DFT results

Within rigid-ion Morse (force field), MgZnO2 [R3m] is found to have an average volume per atom of 11.9 A^3/atom.
W$_2$CGe [P6$_3$/mmc] was studied in PBEsol, where its average volume per atom equals 13.2 A^3/atom.
Cu3Mn [Pmmm] was studied in r²SCAN (remark: not the ground state), where its magnetization M equals 1.01 μ_B/atom.
CdSnO$_3$ [C2/m] was studied in r²SCAN, where its computed E$_g$ equals 1.15 eV. Experimentally, CdSnO3 (Pnma) has a band gap of 3.0 eV (powder).
Ti$_3$C$_2$Ge MAX phase (-1.5% (0001) biaxial strain) was studied in MACE-MPA-0 (machine-learned potential) (remark: without LO-TO splitting), where its highest phonon wavenumber at q = 0 (without LO–TO splitting) equals 692 cm^-1. Experiment gives unstrained Ti3C2Ge (P63/mmc) a highest zone-centre phonon of 664 cm⁻¹ (highest Raman-active mode, A1g, Raman spectroscopy).
Within PBE+rVV10L, PbSiCSn [R3m] (on the lattice of GeSiCSn) is found to have a DOS within ~0.2 eV of E$_F$ of 0.322 states/eV per atom and an average Fermi velocity of 9.241 10⁵ m/s.
Within PBEsol, CoNiB [Fmmm] (under 16 GPa) is found to have a magnetization M of 0.13 μ_B/atom.
Within PBEsol, Heusler MoCo$_2$Si (remark: doubtful) is found to have a magnetization M of 0.65 μ_B/atom.
InGa3O6 [Cm] was studied in SevenNet-0 (machine-learned potential), where its average volume per atom equals 11.9 A^3/atom.
Within PBEsol, Pb$_2$CoVO$_6$ [Pmm2] is found to have a cell parameter a of 3.696 Å, a lattice parameter b of 7.507 Å, a lattice constant c of 4.766 Å, a mass per unit volume of 7.787 g/cm³ and an avg. NN distance r$_{NN}$ of 1.898 Å.
Pt$_2$CuAl [I-4m2] was studied in EAM (force field), where its shear modulus (VRH average) equals 60.50 GPa, its VRH Young's modulus equals 165.5 GPa, its elastic modulus C$_{11}$ equals 261.9 GPa, its elastic modulus C$_{12}$ equals 179.8 GPa, its elastic modulus C$_{13}$ equals 184.7 GPa and its elastic modulus C$_{33}$ equals 254.3 GPa.
Within PET-OMat-S (machine-learned potential), Mo$_3$VS$_8$ [Pmm2] (remark: doubtful: it includes the strain energy of another functional's geometry) is found to have a formation energy from the elements of -0.86 eV atom⁻¹.
Within SevenNet-0 (machine-learned potential), Ru2PtNi [P3m1] is found to have a lowest Γ-point phonon frequency excluding acoustic modes (imaginary reported as negative) of 52.71 cm^-1.
Within PET-OMat-S+D3(BJ) (machine-learned potential), α-Zr$_2$N$_2$S (-2.4% (11-20) biaxial strain) is found to have an average volume per atom of 13.9 A^3/atom. As measured, unstrained Zr2N2S (P-3m1) has a volume of 14.43 Å³/atom (diffraction).
Within PBE, W$_4$Cr$_3$ [C2/m] (remark: doubtful: it includes the strain energy of another functional's geometry) is found to have a formation energy from the elements of 0.14 eV atom⁻¹.
Within TPSS, MnFe$_2$Pd$_2$Ni$_7$ [Pmm2] (ε_[010] = +0.8%, uniaxial) is found to have a magnetization M of 1.25 μ_B/atom.